Computed values

When Ca2(O2)F2 (space group C2/m) is calculated with HSE06, the calculated smallest valence-to-conduction band separation at the same k-point is 6.31 eV.
We ran r²SCAN on Sb(BF4)F4 (space group P2_1/c) and found that its calculated energy band gap is 5.42 eV.
When the (010) surface of Zr2TiO6 (space group Pbcn) is calculated with r2SCAN+rVV10, the γ_surf is 1.54 J/m^2.
When the (021) surface of ZrTi2O (space group Cmmm) is calculated with r2SCAN+rVV10, the γ_surf is 2.23 J/m^2.
We ran r²SCAN on KSCN (space group Pbcm) and found that its r2SCAN electronic dielectric constant is 2.83.
When the (11-20) surface of Mg2TiIr3 (space group P-3m1) is calculated with r²SCAN, the electron work function is 4.54 eV.
When the (2-1-13) facet of Chevrel-phase Mo3Se4 is calculated with RPBE, the γ_surf is 0.20 J/m^2.
When Pt2Cu5Ge (space group Pbam) is calculated with r²SCAN, the V/N is 12.9 A^3/atom.
We ran r²SCAN on the (011) facet of ordered Sr0.875Ca0.125CrO4 (space group P1) (non-spin-polarized) and found that its γ_surf is 0.38 J/m^2.
We ran an estimate of Ce³⁺'s light (r2SCAN+U ΔSCF and a learned potential's force constants) on CaHf7O15 (space group P1) and found that its estimated Stokes shift of the Ce³⁺ emission is 0.72 eV and its estimated bandwidth of each component of the Ce³⁺ emission doublet at 300 K is 353 meV.
We ran r²SCAN on Zr10In3Bi3 (space group P-62m) and found that its net magnetization is 0.00 Bohr magnetons per atom.
We ran r2SCAN+rVV10 on MgRuB (space group Fddd) and found that its ΔHf is -0.26 eV/atom.
When KLaTe4 (space group P4/nbm) is calculated with HSE06, the calculated energy band gap is 1.01 eV.
When the (130) facet of Zr4BN2 (space group Cmcm) is calculated with r²SCAN, the molecular H2O adsorption energy (DFT, r2SCAN) is -0.88 eV.
When the (001) facet of VFe4Co (space group P4/mmm) is calculated with r²SCAN, the γ_surf is 2.92 J/m^2.
We ran r²SCAN on monoclinic cobalt metagermanate and found that its V/N is 11.0 A^3/atom. Experimentally, it has a volume of 11.11 Å³/atom (diffraction).